Compound	Space group	System	Theory	Remark	Result	measured
LiYHfZrO$_6$	I-4, #82	-	SevenNet-l3i5 (machine-learned potential)	-	minimum optical phonon frequency ω$_{min}$ at the Γ point (imaginary modes negative) -245.7 cm^-1	-
C (carbon)	R-3m, #166	initially R-3m, polymorph 2	DFT-LDA	-	V/N 8.9 A^3/atom	C (Fd-3m): volume 5.67 Å³/atom (293 K, diffraction)
Ga$_4$Al$_2$N$_3$As$_3$	P3m1, #156	-1% equibiaxial strain in (0001)	r2SCAN meta-GGA	-	out-of-plane strain ε$_⊥$ for the (0001) orientation 0.667 %	-
B11 ZrAg	P4/nmm, #129	-	rev-vdW-DF2	without LO-TO splitting	ω$_{max}$(Γ) 207 cm^-1	-
Mg$_2$CuO$_2$Cl$_2$	I4/mmm, #139	-	rev-vdW-DF2	-	near-Fermi-level density of states (DOS, window half-width ≈ 0.2 eV) 0.127 states/eV per atom	-
Mn$_2$Pd	P-3m1, #164	-	SevenNet-l3i5 (machine-learned potential)	without LO-TO splitting	ω$_{max}$(Γ) 429 cm^-1	-
Dy$_4$Mn$_2$Ga$_5$	P2/m, #10	-	DFT (PBE)	-	lattice parameter along the a axis 6.995 Å; lattice parameter b 4.117 Å; unit-cell edge length c 8.014 Å; lattice parameter β (conventional cell) 91.70 degrees	-
Janus SnSSe	-	+0.75% equibiaxial strain in (0001)	LDA (VWN)	doubtful	hole conductivity effective mass (directional harmonic mean) 0.643 m_e	-
Cs$_2$SiCl$_2$F$_4$	I4/mmm, #139	-0.5% equibiaxial strain in (110)	r2SCAN meta-GGA	-	lattice parameter along the a axis 6.940 Å; unit-cell edge length c 8.344 Å; theoretical density 3.643 g/cm3; mean NN distance 2.174 Å; smallest first-neighbour distance of silicon 1.684 Å; longest Si bond length in the first coordination shell 1.686 Å	-
Mn2OSe	P-4m2	+1% biaxial strain in the (001) plane	rVV10+U	-	maximum atom-resolved spin moment 4.325 μ_B	-
perovskite potassium trifluorozincate	Pm-3m, #221	-	MACE-MPA-0 (machine-learned potential)	-	Γ-point frequency of the computational cell's topmost phonon branch 486.0 cm^-1	-
In3PAsSb	Imm2	-	DFT (PBEsol)	-	minimum optical phonon frequency ω$_{min}$ at the Γ point (imaginary modes negative) 38.47 cm^-1	-